First-principles data

LAK gives Mg₂Pt₅AsP (#99) a mean atomic volume of 16.7 A^3/atom. r²SCAN predicts that Sc3Cu2In (P4/mmm) has a mean atomic volume of 18.8 A^3/atom. r2SCAN-L predicts that lead selenide (#63) has a mean atomic volume of 30.1 A^3/atom. Experimentally, PbSe (Fm-3m) has a volume of 28.45 Å³/atom (120 K, diffraction). r2SCAN+rVV10 gives ScBi₃Se₄TeS (#8) a mean atomic volume of 28.5 A^3/atom. GGA-PBEsol gives Fe5Sb3As (Imm2) a mean atomic volume of 15.2 A^3/atom. MACE-MPA-0 (machine-learned potential) gives Sc₂TiRu₃Si₃ (#38) a mean atomic volume of 15.2 A^3/atom. r²SCAN gives BaCaCo2O5 (P4/mmm) a mean atomic volume of 12.3 A^3/atom. mBEEF gives CaPb₂SnS₄ (#10) a mean atomic volume of 25.6 A^3/atom. GGA-PBEsol predicts that Sc₄TaP₅ (#71) has a mean atomic volume of 17.4 A^3/atom. r²SCAN predicts that Co₃NiCu₃ (#44) has a mean atomic volume of 11.0 A^3/atom. GGA-PBEsol predicts that ordered BaSe₀.₅Te₀.₅ (#59) has a mean atomic volume of 38.4 A^3/atom. PET-OMat-S (machine-learned potential) gives Mn4RhCo3 (I4/mmm) a mean atomic volume of 12.2 A^3/atom. PET-OMAD-S (machine-learned potential) predicts that Al2AsBi (I-42d) has a mean atomic volume of 27.0 A^3/atom. BLYP predicts that Cs₂Rb₂AgAuP₂ (#5) has a mean atomic volume of 36.3 A^3/atom. HSE gives Ag₂ZnSiS₂Se₂ (#1) a mean atomic volume of 22.6 A^3/atom. rVV10 predicts that CaNbRh₂ (#123) has a mean atomic volume of 18.7 A^3/atom. PET-OMat-S (machine-learned potential) gives V₆CrOs₃Ru₂ (#71) a mean atomic volume of 13.5 A^3/atom. SevenNet-0 (machine-learned potential) predicts that Co3NiAu2Cu2N2 (Fmmm) has a mean atomic volume of 11.6 A^3/atom. HSE predicts that Ni₆TiSiGe₃ (#187) has a mean atomic volume of 12.4 A^3/atom. MACE-MPA-0 (machine-learned potential) predicts that LaCrF₆ (#225) has a mean atomic volume of 19.7 A^3/atom. SevenNet-0 (machine-learned potential) gives Cd₂HfSnO₆ (#14) a mean atomic volume of 12.7 A^3/atom. SevenNet-0 (machine-learned potential) gives NaPSe₃ (#12) a mean atomic volume of 29.5 A^3/atom. r²SCAN gives Ta2MoCN2 (Pm) a mean atomic volume of 11.4 A^3/atom. r2SCAN+D3(BJ) gives MoIr6Ga (P4/mmm) a mean atomic volume of 14.1 A^3/atom. GGA-PBEsol gives Y₂PdGa (#123) a mean atomic volume of 21.4 A^3/atom. PET-OMAD-S (machine-learned potential) predicts that MgS₂ (#166) has a mean atomic volume of 20.2 A^3/atom. PET-OMat-S (machine-learned potential) predicts that KBiTe₂ (#166) has a mean atomic volume of 38.1 A^3/atom. vdW-DF3-opt1 predicts that BeCdSn2P4 (I-4) has a mean atomic volume of 22.3 A^3/atom. PET-MAD-S 1.6 (machine-learned potential) predicts that Cs2PoAt6 (Fm-3m) has a mean atomic volume of 52.7 A^3/atom. r2SCAN+D3(BJ) gives antimony oxysulfide (#129) a mean atomic volume of 19.7 A^3/atom. As measured, Sb2OS2 (P-1) has a volume of 21.36 Å³/atom (diffraction). PET-OMat-S (machine-learned potential) gives D022 vanadium trialuminide a mean atomic volume of 14.7 A^3/atom. MACE-MPA-0 (machine-learned potential) predicts that ScTiPd6 (P4/mmm) has a mean atomic volume of 15.7 A^3/atom.